Simulation summary

| Compound | Symmetry | System | Theory | Remark | Volume [Å³/atom] | experiment |
|---|---|---|---|---|---|---|
| monoclinic Ge2MnTb2 | C2/m | - | GGA-PBE | - | 21.0 | - |
| monoclinic B2InN4Y | Cm | P = 5 GPa | GGA-PBE | - | 11.7 | - |
| orthorhombic Al8EuSr | Cmmm | -3% isotropic strain within the (001) plane | GGA-PBE | - | 21.0 | - |
| MnP-type NiSi | Pnma | uniaxially strained by -0.5% along [010] | GFN1-xTB (tight binding) | doubtful: it relaxed to a cell whose proportions differ from the given one's by over 8% | 13.9 | unstrained NiSi (Pnma): volume 12.10 Å³/atom (diffraction) |
| orthorhombic BiF3 | - | -4.5% isotropic strain within the (001) plane | PET-OMAD-S (machine-learned potential) | - | 14.0 | unstrained BiF3 (Fm-3m): volume 12.10 Å³/atom (295 K, diffraction) |
| tetragonal Ge2SrZn2 | I4/mmm | uniaxially strained by +1% along [100] | SevenNet-l3i5 (machine-learned potential) | - | 21.2 | - |
| In2Ga3AlN6 | Cm | +1.5% biaxial strain in the (001) plane | SevenNet-l3i5 (machine-learned potential) | - | 13.1 | - |
| vacancy-ordered double perovskite Cs2SnCl6 | Fm-3m | +0.75% biaxial strain in the (001) plane | GGA-PBEsol | - | 31.0 | unstrained Cs2SnCl6 (Fm-3m): volume 30.97 Å³/atom (diffraction) |
| rhombohedral FLuSe | R-3m | - | GGA-PBEsol | - | 19.6 | - |
| CuNi4GaSe8 | F-43m | - | MACE-MPA-0 (machine-learned potential) | - | 19.2 | - |
| orthorhombic CrS4Sn | Cmmm | - | GGA-PBE | - | 20.8 | - |
| orthorhombic Hg2Si2Sr | Imm2 | +2.4% isotropic strain within the (001) plane | GGA-PBE | - | 24.7 | - |
| CdAlGaS4 | P2 | -1% uniaxial strain along [100] | GGA-PBE | - | 23.3 | - |
| AlB2-type YB2 | P6/mmm | - | r²SCAN | - | 12.1 | volume 12.12 Å³/atom (diffraction) |
| tetragonal CoRh | P4/mmm | - | MACE-MPA-0 (machine-learned potential) | - | 12.8 | - |
| tetragonal HfO3Sr | P4/mbm | uniaxially strained by -0.75% along [110] | r²SCAN | - | 13.6 | - |